Calculated properties

Calculations on ZrGeO4 (I41/a) with PBE0@PBE yield a calculated band gap of 6.5 eV.
Calculations on SiGeC2 (P-4m2) with SCAN yield a calculated band gap of 1.7 eV.
With HSE06@PBE, we obtain for a sheet of BiAsSeTe2 (R3m) (3 layers) a calculated band gap of 0.5 eV.
With PBE+D3(BJ), we obtain for SrZn2PSb (P3m1) a calculated band gap of 0.0 eV.
Experimentally, bulk HfO2 (monoclinic, P21/c) has a band gap of 5.7 eV. With HSE, we obtain for monoclinic hafnium(IV) oxide (001) (5.2-Å-thick slab) a calculated band gap of 5.9 eV.
With HSE06@PBE, we obtain for Cs2SiAsP (Ima2) a calculated band gap of 1.9 eV.
Calculations on the (10-10) surface of Mg2ZnO3 (P-3m1) (5.2 Å film) with HSE06@PBE yield a calculated band gap of 2.9 eV.
Calculations on a (010)-oriented surface of HfZrO4 (hafnium zirconate) (Pc) (15.7-Å-thick slab) with GGA-PBEsol yield a calculated band gap of 3.8 eV.
Experimentally, bulk Sb2SeTe2 (alloy, R-3m) has a band gap of 0.24 eV (300 K, infrared transmission). Calculations on a two-dimensional crystal of Sb2SeTe2 (R3m) (3L) with PBE0@PBE yield a calculated band gap of 0.6 eV.
With GGA-PBEsol, we obtain for TiMo2RuN2 (100) (Imm2) (8.3-Å-thick slab) a calculated band gap of 0.0 eV.
In experiments on bulk TiGe2 (Fddd), the band gap is 0 eV (metallic, no gap). With optB88-vdW, we obtain for C54 titanium digermanide (001) (Fddd) (8.7-Å-thick slab) a calculated band gap of 0.0 eV.
In the lab, GeS (phase not stated) shows a band gap of 1.65 eV (direct). With HSE, we obtain for GeS (germanium(II) sulfide) (R3m) a calculated band gap of 0.4 eV.
With DFT-LDA, we obtain for a two-dimensional crystal of β-hafnium nitride bromide (3L) a calculated band gap of 1.8 eV.
With r²SCAN, we obtain for In6Al2As5PSb2 (Imm2) a calculated band gap of 0.3 eV.
Experimentally, Li2O (Fm-3m) has an optical gap of 6.6 eV (optical absorption). Calculations on antifluorite dilithium oxide with HSE06@PBE yield a calculated band gap of 6.6 eV.
Calculations on a two-dimensional crystal of ZrTiSe3Te (Pm) (layer count 1) with r2SCAN+D3(BJ) yield a calculated band gap of 0.0 eV.